When rhombohedral lutetium bismuth oxide (LuBiO2) in R-3m is calculated with vdW-DF-C09, the density of states N(E) averaged over approximately EF ± 0.2 eV is 0.123 states/eV per atom.

Experimentally, unstrained C14H4S12 (P-1) has a volume of 15.67 Å³/atom (292 K, diffraction). When C14H4S12 in P-1 (+2.4% biaxial strain in the (010) plane) is calculated with rVV10, the volume per atom is 15.6 Å3/atom.

As measured, CuAlS2 (I-42d) has a density of 3.45 g/cm³. We ran r2SCAN on triclinic copper aluminum sulfide (CuAlS2) in P1 and found that its calculated density is 3.491 g cm⁻³, its mean distance to the closest neighbouring atom is 2.235 angstrom, its a-axis lattice constant is 6.453 angstrom, its b lattice parameter is 6.479 angstrom and its cell length c is 7.468 angstrom.

When RbAlBiH in P3m1 is calculated with LDA, the formation energy per atom is -0.33 eV atom⁻¹.

When orthorhombic intermetallic MoW3 in Cmcm is calculated with r2SCAN, the density of states N(E) averaged over approximately EF ± 0.2 eV is 0.472 states/eV per atom.

We ran r2SCAN on MnNi5Cu2 in I4/mmm (at 12 GPa) and found that its net magnetic moment μ is 0.78 μB per atom.

We ran PBEsol on tetragonal intermetallic La2Co4InGa3 in P-4m2 and found that its volume per atom is 17.3 Å3/atom.

We ran r2SCAN on tetragonal K2TeBrCl5 in I4mm (+2.4% [100] uniaxial strain) and found that its cell length c is 10.29 angstrom, its calculated density is 2.794 g cm⁻³, its mean distance to the closest neighbouring atom is 2.800 angstrom, its d_min(Br–first shell) is 2.690 angstrom, its longest Br–neighbour distance in the first coordination sphere is 2.690 angstrom and its average lateral strain is -0.651 %.

When trigonal SrCuTeO6 in P312 is calculated with PBEsol+SOC, the density of states N(E) averaged over approximately EF ± 0.4 eV is 0.404 states/eV per atom, the highest spin magnetic moment among all atomic sites is 0.382 Bohr magnetons and the magnitude of the largest atomic orbital magnetic moment is 0.025 Bohr magnetons.

We ran B1WC on rhombohedral barium zinc selenide (Ba3ZnSe4) in R-3c (+0.8% [0001] uniaxial strain) and found that its theoretical min. direct gap is 2.757 eV and its median ħω of optical transitions is 6.500 eV.

We ran r2SCAN on CdCN2 in R-3m (-1.6% biaxial strain in the (0001) plane) and found that its energy difference ΔE with respect to the unstrained lattice is 3.252 meV atom⁻¹ and its mean biaxial stress (tension positive) is -2.240 GPa.

We ran BLYP on monoclinic Pb5Ge4Si7 in Pm (shear strain of +1.8% between the [010] and [001] directions) and found that its density of states N(E) averaged over approximately EF ± 0.4 eV is 0.220 states/eV per atom.

When Ba3As2Sb in P-62m (-3.6% biaxial strain in the (10-10) plane) is calculated with r2SCAN, the theoretical bandgap is 0.44 eV.

When La4Ti3O12 in R-3 (-2% biaxial strain in the (11-20) plane) is calculated with r2SCAN, the me* is 1.44 m0.

When rhombohedral scandium tungsten oxide (Sc6WO12) in R-3 (-2.4% biaxial strain parallel to (0001)) is calculated with PBEsol (remark: doubtful: two programs disagree under PBEsol), the energy difference ΔE with respect to the unstrained lattice is 14.37 meV atom⁻¹.

We ran HSE06 on Pb5Sn2Se7 in Immm and found that its theoretical min. direct gap is 0.357 eV.